DFT results

## Er3BeCrS7 in P63
r2SCAN and PBEsol+U results
ε∞: 8.28
ionic permittivity: 8.38
n: 2.88
double refraction: 0.110
normal-incidence reflectance below the band gap: 0.234
electronic polarizability αe: 39.5 Å³ per formula unit

## ordered Sb2Se2.25S0.75 in P-1, conduction-band electrons
r2SCAN + spin-orbit coupling results
remark: The undoped crystal's own electrons and holes change the coefficient by 10 μV/K or more up to 10¹⁸ per cm³ at 900 K, and the second set's often at heavier doping and lower temperature too. Those values hang on the gap, and on giving electrons and holes the same relaxation time. r2SCAN usually makes a gap too narrow. In the DFT code and without spin-orbit coupling, HSE06 gives these bands a gap of 1.48 eV
Seebeck coefficient at 300 K and a carrier concentration of 1e+18 cm⁻³: -501 μV/K
Seebeck coefficient at 300 K and a carrier concentration of 1e+19 cm⁻³: -304 μV/K
Seebeck coefficient at 300 K and a carrier concentration of 1e+20 cm⁻³: -121 μV/K
Seebeck coefficient at 300 K and a carrier concentration of 1e+21 cm⁻³: -22 μV/K

## La3AuO6 in P2/m
hybrid DFT (HSE06) results
ε∞: 4.46
n: 2.11
double refraction: 0.246
normal-incidence reflectance below the band gap: 0.128
electronic polarizability αe: 19.9 Å³ per formula unit

## Al2SeS2 in C2/m
r2SCAN+rVV10 results
vib. free energy (50 K): 47 meV per atom
vib. free energy (100 K): 44 meV per atom
vib. free energy (200 K): 31 meV per atom
vib. free energy (298 K): 8 meV per atom
vib. free energy (600 K): -102 meV per atom
vib. free energy (1000 K): -305 meV per atom

## CaHg2 in P6/mmm
DFT (r2SCAN) results
Tc assuming an effective Coulomb repulsion μ* of 0.10: 0.58 K
Tc assuming an effective Coulomb repulsion μ* of 0.16: 0.16 K

## ErCoO3 in Pnma
r2SCAN+U results
avg. on-site spring constant k of Er: 254 N/m
avg. on-site spring constant k of Co: 439 N/m
avg. on-site spring constant k of O: 235 N/m

## Ag2B2SeS3 in C2, p-type carriers
r2SCAN + spin-orbit coupling results
maximum S²σ/τ at 300 K: 23 ×10¹⁰ W/(m K² s)
maximum S²σ/τ at 600 K: 56 ×10¹⁰ W/(m K² s)
maximum S²σ/τ at 900 K: 77 ×10¹⁰ W/(m K² s)

## La2PdS3 in C2/c
r2SCAN+rVV10 results
remark: without LO-TO splitting
maximum zone-center phonon frequency (no LO-TO splitting): 341 cm⁻¹

## chromium silicon telluride in R-3, for T = 600 K
r2SCAN+rVV10 results
κL,a: 7.5 W/(m K)
phonon thermal conductivity along b: 7.5 W/(m K)
c-axis phonon thermal conductivity kph: 0.78 W/(m K)

## Ba2NbO(PO4)2F in P21
DFT (r2SCAN) results
Kurtz–Perry effective second-harmonic generation coefficient dKP: 0.52 pm/V
maximum SHG coefficient d for parallel pump and harmonic polarizations: 0.90 pm/V
Miller coefficient: 0.072 pm/V

## double perovskite Y2CoMnO6
r2SCAN+U results
phonon cut-off frequency ν_max: 660 cm⁻¹
highest long-wavelength LO phonon frequency ωLO: 642 cm⁻¹
average phonon frequency: 350 cm⁻¹
Debye characteristic temperature from the first moment of the phonon spectrum: 671 K
largest gap in the phonon spectrum: 0 cm⁻¹
E_ZPE: 65.0 meV per atom

## MgGaAlS4 in I-4
DFT (r2SCAN) results
formation energy per atom: -1.23 eV/atom

## Ge2As2Se5 in P-3m1
r2SCAN+rVV10 results
remark: has imaginary modes; without LO-TO splitting
maximum zone-center phonon frequency (no LO-TO splitting): 235 cm⁻¹

## BiZnO3 in R3, holes
HSE06 + spin-orbit coupling results
Seebeck coefficient at 300 K and a carrier concentration of 1e+18 cm⁻³: 708 μV/K
Seebeck coefficient at 300 K and a carrier concentration of 1e+19 cm⁻³: 509 μV/K
Seebeck coefficient at 300 K and a carrier concentration of 1e+20 cm⁻³: 311 μV/K
Seebeck coefficient at 300 K and a carrier concentration of 1e+21 cm⁻³: 118 μV/K

## Ga2(SeO4)3 in R-3, at 300 K
DFT (r2SCAN) results
frequency at 50% cumulative lattice thermal conductivity: 45 cm⁻¹
frequency at 90% cumulative lattice thermal conductivity: 174 cm⁻¹

## anti-Ruddlesden–Popper Ca4As2O
r2SCAN + spin-orbit coupling results
ni at 900 K: 4.3e+15 cm^-3

## Er4Rh7Sb6 in Im-3m
DFT (r2SCAN) results
avg. on-site spring constant k of Er: 101 N/m
avg. on-site spring constant k of Rh: 120 N/m
avg. on-site spring constant k of Sb: 179 N/m

## yttrium tritelluride in Cmcm
r2SCAN+rVV10 results
phonon cut-off frequency ν_max: 161 cm⁻¹
average phonon frequency: 105 cm⁻¹
Debye characteristic temperature from the first moment of the phonon spectrum: 201 K
largest gap in the phonon spectrum: 0 cm⁻¹
E_ZPE: 19.5 meV per atom
specific heat cv at 298 K: 0.207 J/g·K
experiment: Debye temperature = 183.8 K (single crystal, calorimetric, relaxation calorimetry)

## CdZn2Te3 in Cc, electrons
HSE06 + spin-orbit coupling results
Seebeck coefficient at 300 K and a carrier concentration of 1e+18 cm⁻³: -217 μV/K
Seebeck coefficient at 300 K and a carrier concentration of 1e+19 cm⁻³: -73 μV/K

## Ba3MgSi2O8 in P-3
DFT (r2SCAN) results
E_above_hull: 3 meV per atom
crystal binding energy relative to isolated atoms: 6.07 eV/atom
ρ_calc: 5.18 g/cc

## PtTiO4 in I41md, p-type carriers
HSE06 + spin-orbit coupling results
Seebeck coefficient at 300 K and a carrier concentration of 1e+18 cm⁻³: 641 μV/K
Seebeck coefficient at 300 K and a carrier concentration of 1e+19 cm⁻³: 443 μV/K
Seebeck coefficient at 300 K and a carrier concentration of 1e+20 cm⁻³: 250 μV/K
Seebeck coefficient at 300 K and a carrier concentration of 1e+21 cm⁻³: 89 μV/K

## Hf2ZrN4 in Cmcm, for T = 300 K
DFT (r2SCAN) results
cubic-to-harmonic force ratio in percent at classical thermal displacements: 12
percentage contribution of four-phonon processes to the scattering of heat-carrying phonons: 10
coherence contribution to lattice thermal conductivity in percent: 4

## C15 Au2Bi
PBEsol + spin-orbit coupling results
resistivity ρ at 300 K: 45.0 μΩ-cm

## skutterudite iridium triarsenide
DFT (r2SCAN) results
static dielectric constant κ: 21.0

## LiSrN in P42/mmc
DFT (r2SCAN) results
electron Fröhlich parameter αe: 0.743
e⁻ polaron binding energy: 41 meV
effective mass of the electron polaron: 0.31 m0
Fröhlich electron-phonon coupling parameter for holes: 1.87
stabilisation energy of the hole polaron: 104 meV
polaron-renormalised hole mass: 2.4 m0

## Zn2Ge2As3P in C2
DFT (r2SCAN) results
remark: signs depend on the cell's orientation
electronic EO coefficient r61^el: 3.55 pm/V
electronic EO coefficient r12^el: 3.43 pm/V
electronic EO coefficient r43^el: -3.16 pm/V
electronic EO coefficient r32^el: -3.14 pm/V
electronic EO coefficient r41^el: -2.77 pm/V
electronic EO coefficient r63^el: -2.62 pm/V

## BaCo(PO4)2 in R-3, for T = 600 K
r2SCAN+U results
κ-weighted median phonon group velocity for transport along the most conductive direction: 2.2 km s⁻¹
median τph (heat carriers, highest-κ direction): 1.9 ps

## Cr2O5 in Pmmn, at 300 K
r2SCAN+U+rVV10 results
median group velocity vg of the heat carriers in the most thermally resistive direction: 1.6 km s⁻¹
median lifetime of heat-carrying phonons along the direction of lowest thermal conductivity: 12 ps

## Sr2B2O5 in P21/c
DFT (r2SCAN) results
percent change in lattice parameter a per 1% change in volume: 0.30
percent change in lattice parameter b per 1% change in volume: 0.24
percent c-axis strain at 1% volumetric strain: 0.44

## ZnNiAl4O8 in R3m
hybrid DFT (HSE06) results
ε∞: 3.23
n: 1.80
double refraction: 0.007
normal-incidence reflectance below the band gap: 0.081
electronic polarizability αe: 13.5 Å³ per formula unit

## Cu2CdSiTe2S2 in Fmm2
r2SCAN + spin-orbit coupling results
remark: The undoped crystal's own electrons and holes change the coefficient by 10 μV/K or more up to 10¹⁸ per cm³ at 600 K and up to 10¹⁹ at 900 K, and the second set's often at heavier doping and lower temperature too. Those values, of which some even have their sign reversed, hang on the gap, and on giving electrons and holes the same relaxation time. r2SCAN usually makes a gap too narrow. HSE06 gives these bands a gap of 1.14 eV
undoped electrical conductivity over relaxation time at 600 K: 0.013 ×10¹⁸ per Ω m s
undoped electrical conductivity over relaxation time at 900 K: 0.21 ×10¹⁸ per Ω m s

## cadmium orthosilicate in Fddd, for T = 600 K
DFT (r2SCAN) results
κL along a in a single 100 nm grain: 1.6 W/(m K)
κL along b in a single 100 nm grain: 1.6 W/(m K)
lattice thermal conductivity κL of an individual 100 nm crystallite along the c axis: 2.0 W/(m K)